First-principles data

1. In2Ga4Te5Se (space group Cm), +3% biaxial strain in the (010) plane: r2SCAN+D3(BJ) computed smallest valence-to-conduction band gap at the same k-point 1.219 eV
2. Zr3CO (space group R-3): SevenNet-0 (machine-learned potential) incompressibility 152 GPa
3. AgSnBi (space group P-43m): PET-OMat-S (machine-learned potential) ΔEf 0.06 eV atom⁻¹
4. β-RbCrCl3: GGA-PBEsol maximum spin magnetic moment on a single atom 3.389 μB
5. YGa3Al2N6 (space group C222): GGA-PBEsol mean atomic volume 12.0 Å³/atom
6. ScPd2Ga4 (space group R-3m), +2% uniaxial strain along [11-20], other dimensions held: HSE12s D(E) averaged from about 0.2 eV below to about 0.2 eV above EF 0.293 states/eV per atom, E_strained − E_unstrained 3.434 meV atom⁻¹, uniaxial stress (tension positive) 3.211 GPa
7. SnAsS3 (space group R-3): r2SCAN+rVV10 calculated density 3.783 g/cm³, mean nearest-neighbour distance 2.309 Å, lattice parameter a 6.700 Å, unit-cell parameter c 19.63 Å, mean distance d_avg of the 4 nearest atoms from the As site 2.233 Å
8. PbZnSTe (space group I-4m2), on the lattice of PbCdSTe: r2SCAN meta-GGA D(E) averaged from about 0.2 eV below to about 0.2 eV above EF 0.060 states/eV per atom
9. Ni2MnSb (space group Pm-3m), -3.6% biaxial strain in the (001) plane: GGA-PBEsol magnetization M 1.05 μB/atom [measured: unstrained Ni2MnSb (Fm-3m): saturation moment per atom 0.8175 μB (low-temperature magnetization)]
10. ordered SnS0.8Se0.2 (space group I4/m): r2SCAN meta-GGA mean atomic volume 25.2 Å³/atom
11. ordered NiGe0.5Si0.5 (space group P2_1/m), +2% biaxial strain in the (001) plane, other dimensions held: GGA-PBEsol D(E) averaged from about 0.2 eV below to about 0.2 eV above EF 0.274 states/eV per atom, E_strained − E_unstrained 11.81 meV atom⁻¹, mean in-plane stress σ∥ (positive = tensile) 7.285 GPa
12. ZrCr3Al2C2 (space group P3m1): HSE06 hybrid DFT mean atomic volume 12.1 Å³/atom
13. Ga2TeSe2 (space group P1), -2.4% biaxial strain in the (001) plane: GLLB-SC (remark: doubtful) me* 0.30 m_e
14. C12H10Br2ZnN2O4 (space group P-1): GW (G0W0@r2SCAN) computed smallest valence-to-conduction band gap at the same k-point 4.928 eV
15. MgZn5S6 (space group C222), -3% uniaxial strain along [001]: evGW0@PBEsol computed Eg 3.69 eV
16. SrMoTeO6 (space group P312), on the lattice of SrMnTeO6: GGA-PBEsol stiffness matrix element C33 142.6 GPa, stiffness matrix element C44 49.66 GPa, Voigt-Reuss-Hill Poisson ratio ν_VRH 0.403, longitudinal wave velocity of the polycrystalline aggregate 5.694 km/s, polycrystalline transverse sound velocity 2.297 km/s, θD from elastic constants 326.4 K